DFT-r2SCAN gives LaAu4In2 (I4/mmm) a volume of 21.2 Å³/atom.

PET-OMat-S (machine-learned potential) predicts that orthorhombic Pd2Pt4Ge3 (#38) (uniaxial strain ∥ [010]: +1%) has a volume of 15.8 Å³/atom.

DFT-r2SCAN predicts that Pt3PdCo4 (P4mm) has a volume of 13.2 Å³/atom.

DFT-HSE06 gives trigonal MgCd3SeTe3 (#156) a volume of 33.3 Å³/atom.

r2SCAN-L predicts that antiperovskite Sc3InN (#221) (+2.4% equibiaxial strain in (111)) has a volume of 18.3 Å³/atom. Experimentally, unstrained Sc3InN (Pm-3m) has a volume of 17.60 Å³/atom (diffraction).

PET-MAD-S 1.6+D3(BJ) (machine-learned potential) gives CFN (P4/nmm) a volume of 17.4 Å³/atom.

MACE-MPA-0 (machine-learned potential) gives tetragonal DyPtSb (#119) a volume of 23.9 Å³/atom.

r2SCAN+D3(BJ) gives triclinic C16H30Si2 (#2) (under 1 GPa pressure) a volume of 8.2 Å³/atom. When C16H30Si2 (P-1) at ambient pressure is measured, the volume is 9.78 Å³/atom (178 K, diffraction).

DFT (LDA) predicts that tetragonal MnCdNi2 (#139) has a volume of 12.4 Å³/atom.

PET-OMat-S (machine-learned potential) predicts that tetragonal Nb5WSi4 (#123) has a volume of 16.1 Å³/atom.

MACE-MPA-0 (machine-learned potential) predicts that URe2 (P63/mmc) (+1% uniaxial strain along [0001]) has a volume of 18.2 Å³/atom. When unstrained URe2 (P63/mmc) is measured, the volume is 18.24 Å³/atom (diffraction).

DFT-r2SCAN predicts that MnCo3Fe2Ni2 (P-4m2) (remark: not the ground state; doubtful) has a volume of 11.4 Å³/atom.

r2SCAN+D3(BJ) predicts that trigonal TiSnTaS6 (#156) has a volume of 20.5 Å³/atom.

PET-OMAD-S (machine-learned potential) predicts that monoclinic Zr2V4Mo2Si3Ge (#5) has a volume of 14.9 Å³/atom.

optB88-vdW predicts that tetragonal GaScB2N4 (#119) has a volume of 10.3 Å³/atom.

SCAN+rVV10 predicts that rhombohedral Mg2Sc2Pt3 (#166) (+3% equibiaxial strain in (0001)) has a volume of 18.7 Å³/atom.

TM predicts that hexagonal Sc2PAs (#194) has a volume of 19.6 Å³/atom.

WC gives cubic Zr6PtSn (#200) a volume of 20.4 Å³/atom.

MEAM (force field) predicts that rhombohedral FeCo2Ni2 (#160) (-1.5% equibiaxial strain in (0001)) has a volume of 11.0 Å³/atom.

DFT-r2SCAN predicts that orthorhombic MgHg2Zn3Te6 (#25) (under 4 GPa pressure) has a volume of 29.3 Å³/atom.

DFT-r2SCAN gives Sc2Rh4PbAl (P4/mmm) a volume of 16.0 Å³/atom.

DFT-PBEsol gives rhombohedral Hg2Zn3S5 (#160) a volume of 21.6 Å³/atom.

DFT-r2SCAN gives trigonal ScInPbCl6 (#149) (uniaxial strain ∥ [0001]: +1.5%) a volume of 32.0 Å³/atom.

rev-vdW-DF2 predicts that monoclinic SnPt3Te8 (#12) has a volume of 26.5 Å³/atom.

PET-MAD-S 1.6+D3(BJ) (machine-learned potential) predicts that orthorhombic digallium pentatelluride (#36) (uniaxial strain ∥ [100]: +0.8%) has a volume of 32.2 Å³/atom.

r2SCAN+D4 gives monoclinic C2H8IN (#12) a volume of 11.4 Å³/atom.

PET-OMat-S (machine-learned potential) predicts that rhombohedral MnCo4In3 (#166) (+1% equibiaxial strain in (0001)) has a volume of 14.6 Å³/atom.

MACE-MPA-0 (machine-learned potential) predicts that tetragonal URhGa5 (#123) (uniaxial strain ∥ [100]: +1.6%) has a volume of 18.5 Å³/atom.

rVV10 gives Mg3CdHf4Pt6 (Pm) a volume of 19.5 Å³/atom.

PET-OMat-S (machine-learned potential) predicts that Y2Pt6Al (C2/m) (+0.75% biaxial strain in the (001) plane) has a volume of 18.4 Å³/atom.

SevenNet-l3i5 (machine-learned potential) predicts that trigonal IrAgCoCu (#156) has a volume of 14.0 Å³/atom.

DFT-HSE06 predicts that tetragonal Cu2CoCl4 (#121) has a volume of 22.7 Å³/atom.